First-principles data

[SevenNet-0+D3(BJ) (machine-learned potential)] InGaS2 [R3m]: G_VRH = 16.58 GPa, Young's modulus (Voigt–Reuss–Hill average) = 43.05 GPa, elastic stiffness constant C11 = 85.04 GPa, elastic stiffness constant C12 = 37.11 GPa, elastic stiffness constant C13 = 12.26 GPa, elastic stiffness constant C33 = 48.45 GPa
[r2SCAN+rVV10] Bi2 In3 Sb2 Sc1 Te12, two-dimensional (2D) nanosheet: calculated smallest valence-to-conduction band gap at the same k-point = 0.231 eV
[LDA] berndtite (tin disulfide) [P-3m1, No. 164], -0.8% biaxial strain in the (0001) plane: calculated energy gap = 1.11 eV [experimental value: SnS2 (P-3m1): band gap 2.28 eV (single crystal, p-type, halogen-free vapor transport, 5% excess sulfur)]
[LDA] silver aluminate [R-3m, No. 166]: softest optical mode frequency at q = 0 (negative if unstable) = -74.24 1/cm, orientationally averaged electronic relative permittivity ε_r,∞ = 5.588, orientationally averaged refractive index in the long-wavelength limit = 2.364, birefringence Δn (n_e − n_o) = 0.234
[LDA] Ge4 S2 Se1 Te1 [I-4m2, No. 119], at 8 GPa: calculated energy gap = 0.00 eV
[PET-OMat-S (machine-learned potential)] B4 Ga1 N5 [R3m, No. 160], +1% biaxial strain in the (10-10) plane: volume = 7.1 Å^3/atom
[TPSS] cubic scandium nitride, +0.5% uniaxial strain along [001]: mean density of states in a window of roughly ±0.2 eV centred on E_F = 0.018 states/eV per atom
[GGA-PBE] Cd1 Mg1 O6 Pb2 [R3, No. 146]: E_form = -1.26 eV/atom
[GFN1-xTB (tight binding)] S3 Se5 W4 [P3m1, No. 156], P3m1 order with 25% unlike pairs: calculated smallest valence-to-conduction band gap at the same k-point = 0.790 eV
[GGA-PBEsol] Zr2SiGeO8 [Imm2]: effective mass of electrons = 0.49 m0
[GGA-PBE] Ge1 Si1 Sn2 [Pmm2, No. 25], -1% biaxial strain in the (001) plane: volume = 28.8 Å^3/atom
[GGA-PBE] Ag1 Cl1 Se1 Sr1 [P4/nmm, No. 129]: B_0 = 38 GPa
[PET-OMAD-S (machine-learned potential)] C3 N1 Zr4 [R-3m, No. 166], -1.5% biaxial strain in the (0001) plane: strain energy = 7.804 meV/atom, average in-plane stress (tensile positive) = -6.835 GPa
[optB88-vdW] Hf1 O6 Sn1 Sr2 [Fm-3m, No. 225], at 4.5 GPa: hole eff. mass (directional harmonic avg.) = 1.191 m0
[PET-OMat-S (machine-learned potential)] Hf1 Ni6 Zr1 [P-6m2, No. 187], +3% uniaxial strain along [11-20]: strain energy = 6.565 meV/atom, uniaxial normal stress (compression negative) = 5.103 GPa
[GGA-PBEsol] wurtzite zinc selenide, +0.5% uniaxial strain along [0001] (remark: without LO-TO splitting): highest optical phonon frequency at Γ = 215 1/cm [experimental value: unstrained ZnSe (zincblende, F-43m): highest zone-centre phonon 207 cm⁻¹ (Raman scattering)]
[PBEsol+D3] C6 Ge5 Pb1 [P3m1, No. 156]: effective mass of electrons = 0.40 m0
[GGA-PBEsol] Mo1 N2 Zr1 [P-3m1, No. 164], -1.5% biaxial strain in the (0001) plane: mean density of states in a window of roughly ±0.2 eV centred on E_F = 0.290 states/eV per atom
[GGA-PBE] Si2 Sn1 [Imm2, No. 44]: length of lattice vector a = 4.137 angstrom, unit-cell edge length b = 12.41 angstrom, c-axis lattice parameter = 5.870 angstrom, density ρ = 3.854 g/cc, nearest-neighbor distance averaged over all atoms = 2.455 angstrom, shortest interatomic distance involving Sn = 2.595 angstrom
[PET-OMat-S (machine-learned potential)] Al5 In1 O12 W1 [P1, No. 1], -0.5% biaxial strain in the (001) plane: strain energy = 0.421 meV/atom, average in-plane stress (tensile positive) = -1.303 GPa
[LDA] Ge1 Lu1 Nb1 O8 Si1 [I-4m2, No. 119] (remark: doubtful): hole eff. mass (directional harmonic avg.) = 2.451 m0
[MACE-MPA-0 (machine-learned potential)] Cr1 Li2 Se2 [P-4m2, No. 115]: elastic stiffness constant C44 = 12.43 GPa, ν_H = 0.281, aggregate compressional wave velocity V_P = 3.704 km s⁻¹, transverse wave speed c_T in a polycrystalline solid = 2.043 km s⁻¹, Debye temperature (elastic) = 242.0 K
[GGA-PBEsol] Al2 Ga1 In2 N5 [R3m, No. 160], -1.2% biaxial strain in the (0001) plane: volume = 12.4 Å^3/atom
[MACE-MPA-0 (machine-learned potential)] CuGaTi2S6 [P4/mmm] (remark: without LO-TO splitting): highest optical phonon frequency at Γ = 379 1/cm